Simulation summary

Silicon substituting for phosphorus (site 3 of 4) in Ga<sub>3</sub>In<sub>5</sub>P<sub>4</sub>As<sub>4</sub> (R3m) (1 out of 12) was studied in SOGGA, where its calculated gap between the highest occupied and lowest unoccupied levels equals 0.000 eV.

Neutral antisite zinc on the tellurium sublattice in Zn<sub>4</sub>S<sub>3</sub>Te (P-4m2) (32-site supercell) was studied in DFT (PBEsol), where its mean radial displacement of the defect's first coordination shell (positive outward) equals -0.128 Å and its displacement d<sub>max</sub> of the most displaced host atom equals 0.365 Å.

Zirconium substituting for aluminum in beta-AlAgO<sub>2</sub> (1 out of 8) was studied in hybrid DFT (HSE06), where its calculated largest E<sub>g</sub> near the Fermi energy equals 2.085 eV and its calculated gap between the highest occupied and lowest unoccupied levels equals 0.000 eV. As measured, undoped AlAgO2 (Pna21) has a band gap of 2.95 eV (powder).

The (010) surface of Al2Si2O7 (C2/m) (8.1 Å film) was studied in DFT (r2SCAN), where its surface energy equals 1.3 J/m².

Within PET-MAD-S 1.6 (machine-learned potential), Pd<sub>3</sub>Ag<sub>5</sub> (C2/m) is found to have a ΔH<sub>f</sub> of 0.0 eV per atom.

Neutral antisite gold on the yttrium sublattice in AlAu<sub>6</sub>Y (C2/m) (32-site supercell) was studied in hybrid DFT (HSE06), where its density of states within about 0.4 eV of the Fermi energy equals 0.269 states/eV per atom.

The (110) surface plane of AgAu<sub>8</sub> (I4/mmm) (6.1 Å thick film) was studied in EAM (force field), where its surface energy equals 1.1 J/m².

The (110) surface plane of AgBa<sub>2</sub> (I4/mmm) (11.5 Å thick film) was studied in HSEsol+SOC, where its density of states within about 0.2 eV of the Fermi energy equals 0.993 states/eV per atom.

Within DFT (r2SCAN), Ti<sub>3</sub>Hf<sub>5</sub>C<sub>8</sub> (P1) is found to have a unit-cell parameter a of 3.208 Å, a unit-cell parameter b of 3.208 Å and a lattice parameter c of 20.95 Å.

Within SevenNet-l3i5 (machine-learned potential), DyAgCu3Au (Cm) is found to have a mixing energy relative to DyAgCu<sub>4</sub> and DyAgAu<sub>4</sub> in the F-43m structure of -35.16 meV/atom.

The (101) surface plane of Cu<sub>2</sub>BeI<sub>4</sub> (I-42m) (10.5 Å thick film) was studied in HISS+SOC, where its calculated band gap E<sub>g</sub> equals 4.3 eV.

The (110) surface of MoRhPt (I4mm) (3.9 Å film) was studied in r2SCAN+SOC, where its density of states within about 0.2 eV of the Fermi energy equals 1.071 states/eV per atom.

Ta<sub>2</sub>HfGe<sub>2</sub> (P4/mbm) was studied in PET-MAD-S 1.6 (machine-learned potential), where its G<sub>Hill</sub> equals 80.21 GPa, its Hill Young's modulus E<sub>H</sub> equals 205.4 GPa, its elastic tensor component C<sub>11</sub> equals 252.8 GPa, its elastic tensor component C<sub>12</sub> equals 110.3 GPa, its elastic tensor component C<sub>13</sub> equals 103.3 GPa and its elastic tensor component C<sub>33</sub> equals 264.8 GPa.

A film, in (010) orientation, of CdGeN<sub>2</sub> (approximately 14 Å thick, indexed in the ordered unit cell, with Zn on the outermost Cd sites) was studied in HISS, where its calculated smallest direct gap equals 2.988 eV.

The (10-10) surface plane of AgGdSi (P-62m) (18.1 Å thick film) was studied in HSEsol (remark: doubtful: the k-mesh, or the interpolation on it, may be too coarse), where its workfunction equals 2.8 eV.

A neutral vacant cesium site in Na<sub>2</sub>CsH<sub>3</sub> (Immm) (relative to the pure elements, supercell of 30 atoms) was studied in DFT (r2SCAN), where its defect formation energy equals 3.2 eV.

NiCo<sub>4</sub> (C2/m) was studied in MS-PBEl, where its net spin moment equals 1.6 μB/atom.

The (100) surface plane of Cu<sub>3</sub>Ag<sub>2</sub> (P4/mmm) (9.7 Å thick film) was studied in DFT (r2SCAN), where its density of states within about 0.2 eV of the Fermi energy equals 0.314 states/eV per atom.

Mg<sub>2</sub>BeTe<sub>2</sub>Se (Cm) was studied in AM05 (remark: doubtful: it includes the strain energy of another functional's geometry), where its ΔH<sub>f</sub> equals -0.7 eV per atom.

The (110) surface plane of Al<sub>3</sub>Rh<sub>2</sub>Nb (P4/mmm) (10.4 Å thick film) was studied in hybrid DFT (HSE06), where its density of states within about 0.2 eV of the Fermi energy equals 0.446 states/eV per atom.

Within DFT (PBEsol), PtFe<sub>3</sub>Zr<sub>8</sub> (C222) is found to have a density of states within about 0.4 eV of the Fermi energy of 1.141 states/eV per atom.

AlGaTa<sub>4</sub>C<sub>2</sub> (P-6m2) was studied in DFT (PBEsol), where its cell volume per atom equals 14 Å³ per atom.

Chlorine substituting for carbon in In<sub>2</sub>Ni<sub>6</sub>C (P4/mmm) (1 out of 4) was studied in r2SCAN+rVV10, where its density of states within about 0.4 eV of the Fermi energy equals 0.715 states/eV per atom.

Within MACE-MPA-0 (machine-learned potential), BiZrCd (P4/nmm) is found to have a cell volume per atom of 25 Å³ per atom.